Calculations on BaCd2AuZn in I4mm, tetragonal (at the lattice parameters of BaMg2AuZn) with PBEsol yield a resistivity at 300 K of 25 μΩ cm.

With PBEsol, we obtain for LiAgHgSiSe3Te in P1, triclinic a bulk modulus of 40 GPa.

Calculations on VNb2 in I4/mmm (on the lattice of VW2) with HISS yield a computed band gap of 0.0 eV.

Calculations on KNbO3 in Amm2, orthorhombic ((001)-plane biaxial strain: -1.2%) with WC yield a volume of 13 Å³ per atom. In experiments on unstrained KNbO3 (Amm2), the volume is 12.94 Å³/atom (diffraction).

Calculations on AlSbO4 in P21/c (on the lattice of ScSbO4) with PBEsol yield a lowest optical phonon at the zone centre (negative if imaginary) of 136.9 cm⁻¹.

Calculations on GePb2Si2C4Sn in P1, triclinic (+1% axial strain along [001] at fixed cross-section) with PBEsol yield a lowest optical phonon at the zone centre (negative if imaginary) of 83.99 cm⁻¹.

With PBEsol, we obtain for TiMo5 in Cmmm, orthorhombic (at the lattice parameters of VMo5) a computed band gap of 0.0 eV.

Calculations on Nb3Au2 in I4/mmm (-2.4% biaxial strain in the (001) plane) with r²SCAN+rVV10 yield a computed band gap of 0.0 eV.

Calculations on hexagonal diamond Si in P63/mmc, hexagonal with TPSS yield a computed band gap of 0.5 eV. In experiments on it, the band gap is 1.2 eV (4-layer polytype, optical transmission).

With LDA, we obtain for CaZn2GaSi in I4mm, tetragonal a density of states within about 0.2 eV of the Fermi level of 0.196 states/eV per atom.

With rev-vdW-DF2, we obtain for As2S3 in Pnma (remark: doubtful: it includes the strain energy of another functional's geometry) a formation energy of -0.2 eV per atom. In the lab, As2S3 (orpiment, P21/c) shows a formation enthalpy of -83 kJ/mol (single crystal, 298 K).

Calculations on Sr2YAgSe4 in P2/m with SevenNet-l3i5 (machine-learned potential) yield a volume of 28 Å³ per atom.